Ca2O5RbTa (Immm, #71) by HSE06 -> bulk modulus K 117 GPa
CdHgS3SeZn2 (Pm, #6) by PBEsol -> bulk modulus K 65 GPa
Al2OY4 (I4/mmm, #139) by PBEsol -> bulk modulus K 72 GPa
HgMg3NiRh (C2, #5) by PET-OMat-S (machine-learned potential) -> bulk modulus K 53 GPa
Hf3P4Ti (P3m1, #156) by HSE06 -> bulk modulus K 153 GPa
AgBaCdPd (R3m, #160) by MACE-MPA-0 (machine-learned potential) -> bulk modulus K 36 GPa
AsIn4P2Sb (P3m1, #156) by PET-OMat-S (machine-learned potential) -> bulk modulus K 47 GPa
HgMg3Se8Zn4 (P3m1, #156) by PBEsol -> bulk modulus K 55 GPa
GaInN5Sc3 (R3m, #160) by PET-OMAD-S (machine-learned potential) -> bulk modulus K 196 GPa
CdTe7Zn6 (R3m, #160) by PET-OMAD-S (machine-learned potential) -> bulk modulus K 47 GPa
chalcopyrite GeSb2Zn by PBEsol -> bulk modulus K 52 GPa
Ti3SiC (Pm-3m) by PBEsol -> bulk modulus K 175 GPa
AlAu5Cd (P4/mmm, #123) by PBEsol -> bulk modulus K 135 GPa
IO4Sb3 (P4/mmm, #123) by MACE-MPA-0 (machine-learned potential) -> bulk modulus K 77 GPa
GeMg2O6Si (R3, #146) by PBEsol -> bulk modulus K 189 GPa
CoPtSi2 (P21, #4) by MACE-MPA-0 (machine-learned potential) -> bulk modulus K 207 GPa
CdHgSe3TeZn2 (Cm, #8) by PET-OMat-S (machine-learned potential) -> bulk modulus K 45 GPa
Al3CuGe2Sc3 (P-62m, #189) by PET-OMAD-S (machine-learned potential) -> bulk modulus K 94 GPa
LiCuH (P4/mmm) by BEEF-vdW -> bulk modulus K 58 GPa
MnNb (Pm-3m, #221) by vdW-DF -> bulk modulus K 204 GPa
BaCuGaPd (R3m, #160) by PBEsol -> bulk modulus K 57 GPa
BiI6In2Na (R3, #146) by HISS -> bulk modulus K 12 GPa
Al2Li2SSe3 (C2, #5) by rVV10+U -> bulk modulus K 42 GPa
GaCuO2 (C2/m) by r2SCAN -> bulk modulus K 174 GPa [experimental value: GaCuO2 (delafossite, R-3m): bulk modulus 202 GPa (powder)]